Volume: calculated and measured

BC20BrF14 (P-1). Calculations give 12.76 Å³/atom with r2SCAN+D4 and 12.4 Å³/atom with r2SCAN+rVV10. Measurements give 13.07 Å³/atom (173 K, diffraction).

Bi4Ta3O14 (C2/c). Calculations give 14.02 Å³/atom with r2SCAN. In the lab it is 14.08 Å³/atom (293 K, diffraction).

C16H8I2N2O2 (P21/c). Calculations give 11.72 Å³/atom with r2SCAN+rVV10. Experiment gives 12.25 Å³/atom (273 K, diffraction).

LaSiAs3 (Pbca). Calculations give 23.81 Å³/atom with r2SCAN. Measurements give 23.89 Å³/atom (diffraction).

α-AgNpO2(SeO3). Calculations give 14.92 Å³/atom with r2SCAN+U and 14.88 Å³/atom with r2SCAN. In the lab it is 14.72 Å³/atom (193 K, diffraction).

Eu2ZnP2 (Cmc21). Calculations give 24.62 Å³/atom with PBE+U and 23.47 Å³/atom with r2SCAN. Experiment gives 24.29 Å³/atom (200 K, diffraction).

NaCrF4 (P21/c). Calculations give 12.41 Å³/atom with r2SCAN+U and 13.39 Å³/atom with PBE+U. Experiment gives 12.66 Å³/atom (diffraction).

SbClF8 (P-1). Calculations give 13.98 Å³/atom with r2SCAN+rVV10. In the lab it is 15.63 Å³/atom (diffraction).